Calculated properties

PBE+D3(BJ) predicts that a sheet of Bi2InSb3S9 (remark: doubtful) has an ionization energy of 5.72 eV. r2SCAN predicts that Ge2ZrHfO6 (P4/mmm, No. 123) has a volume of 13.7 Å³/atom. PBEsol predicts that a sheet of CuSnO2 (strained +0.75% along both in-plane axes) has a lowest optical phonon at the zone centre (negative if imaginary) of 151.3 cm⁻¹. revPBE gives Mo4FeCoB4 (P4/m, No. 83) a net moment of 0.20 μB/atom. Measurements on BN (F-43m) find a band gap of 6.0 eV (cubic). r²SCAN+D3(BJ) gives c-boron nitride a calculated band gap of 5.01 eV. PBE+U predicts that Ca4Ni3F14 (P-62m) has an energy of formation of -3.36 eV/atom. rSCAN predicts that AgAlTe2 (silver aluminum telluride) (P-3m1, No. 164) has a density of states within about 0.2 eV of the Fermi level of 0.104 states/eV per atom. PET-MAD-S 1.6 (machine-learned potential) predicts that AgAl3 (Pm-3m) has a volume of 16.1 Å³/atom. B3LYP gives Ga3PAsSb (Imm2, No. 44) (lattice fixed to that of In3PAsSb) (remark: doubtful: the run may have ended in a false, metastable or unconverged electronic or spin state) a calculated band gap of 0.33 eV. r²SCAN+rVV10 predicts that Te (tellurium) (Pmma, No. 51) (remark: doubtful) has a mean Fermi velocity of 11.93 10⁵ m/s. MACE-MPA-0 (machine-learned potential) predicts that ZnP4 (P41212) (+1.2% uniaxial strain along [100]) has a volume of 18.4 Å³/atom. PBEsol gives SnGe4S5 (R3m, No. 160) an energy of formation of -0.30 eV/atom. PBEsol predicts that a sheet of PbSnCl4 has an electron affinity of 4.45 eV. PBE gives Cu2Ga2S3Se (C2, No. 5) (C2 chemical order, 42% hetero-pairs) (remark: doubtful: it includes the strain energy of another functional's geometry) an energy of formation of -0.54 eV/atom. MACE-MPA-0+D3(BJ) (machine-learned potential) predicts that SiTeO4 (Cmmm, No. 65) has a bulk modulus of 226 GPa. Experiment gives SiO2 (P42/mnm) an optical gap of 8.75 eV (single crystal, 290 K, optical absorption threshold). PBE gives SiO2 (silica) (I4/mmm, No. 139) a calculated smallest direct gap of 5.368 eV.